Calculated properties

We ran DFT-PBEsol on W10O29 (P2/m, no. 10) and found that its net magnetic moment is 0.00 μB/atom. In experiments on BaFe2Se3 (Pnma), the ordered moment is 2.8 μB (orthorhombic Pnma, powder, for Fe, neutron scattering). We ran LAK on BaFe2Se3 (Pnma, no. 62) and found that its spin moment of Fe is 3.35 μB. When SrFe2As2 (I4/mmm, no. 139) is calculated with DFT-PBEsol, the formation energy is -0.58 eV/atom. We ran PBE0 on (NH4)6Sb4(SO4)3F12 (P3, no. 143) (remark: it relaxed far from the starting structure) and found that its formation energy is -1.28 eV/atom. In the lab, CsSbS2 (P21/c) shows a = 7.715, c = 7.059 Å (structure determination, on the paper's own axes). We ran DFT (LDA) on CsSbS2 (P21/c) and found that its lattice constant a is 7.253 Å, its lattice constant b is 9.588 Å, its lattice constant c is 7.036 Å and its cell angle β is 102.59 degrees. Measurements on ZrIrSn (P-62c) find a = 7.321, c = 7.322 Å (single crystal, single-crystal X-ray diffraction). We ran BLYP on ZrIrSn (P-62c, no. 190) and found that its lattice constant a is 7.479 Å and its lattice constant c is 7.581 Å. Experimentally, In4Te3 (Pnnm) has a band gap of 0.48 eV (In4Se3 type, orthorhombic, direct). When In4Te3 (Pnnm) is calculated with B3LYP (remark: it relaxed far from the starting structure), the calculated band gap is 1.12 eV. In experiments on Cs2HgSe2 (Pbam), the optical gap is 3.0 eV (at an unstated temperature, by diffuse reflectance, on a powder). When Cs2HgSe2 (Pbam, no. 55) is calculated with r²SCAN-L, the calculated least direct gap is 2.02 eV. In the lab, ZrN (Fm-3m) shows a shear modulus of 160 GPa, a Young's modulus of 510 GPa (fcc), a Poisson's ratio of 0.22 (sound velocity), a C11 of 471 GPa (295 K, neutron scattering) and a C12 of 88 GPa (295 K, neutron scattering). We ran DFT-PBE on B1 ZrN and found that its isotropic shear modulus is 148 GPa, its isotropic Young's modulus is 371 GPa, its isotropic Poisson's ratio is 0.253, its elastic constant C11 is 530 GPa, its elastic constant C12 is 111 GPa and its elastic constant C13 is 111 GPa. In the lab, Ba2SiO4 (Pnma) shows a volume of 15.84 Å³/atom (diffraction). When orthorhombic Ba2SiO4 is calculated with revTPSS, the volume is 15.9 Å³/atom. In experiments on CsHoZnTe3 (Cmcm), a = 4.376, b = 16.721, c = 11.582 Å (153 K, X-ray diffraction, on the paper's own axes). We ran DFT-PBEsol on CsHoZnTe3 (Cmcm, no. 63) and found that its lattice constant a is 4.338 Å, its lattice constant b is 16.777 Å and its lattice constant c is 11.456 Å. As measured, MgMoO4 (C2/m) has a formation enthalpy of -1400.8 kJ/mol, or -2.4197 eV/atom (298 K). We ran DFT-PBEsol on β-MgMoO4 and found that its formation energy is -2.33 eV/atom. When LaPdBi (F-43m, no. 216) is calculated with BLYP, the formation energy is -1.02 eV/atom. We ran DFT-HSE06 on MnB4 (P2_1/c, no. 14) and found that its spin moment of Mn is 0.88 μB. When Mo (Im-3m) is measured, the longitudinal speed of sound is 6.47 km/s (bcc, polycrystal), the transverse speed of sound is 3.49 km/s and the Debye temperature is 450 K (bcc). We ran BLYP on Mo and found that its longitudinal speed of sound is 6.17 km/s, its transverse speed of sound is 3.22 km/s and its Debye temperature is 419 K. Experimentally, Nb5Ga3 (I4/mcm) has a volume of 16.78 Å³/atom (diffraction). We ran DFT-r2SCAN on Nb5Ga3 (I4/mcm, no. 140) and found that its volume is 16.8 Å³/atom.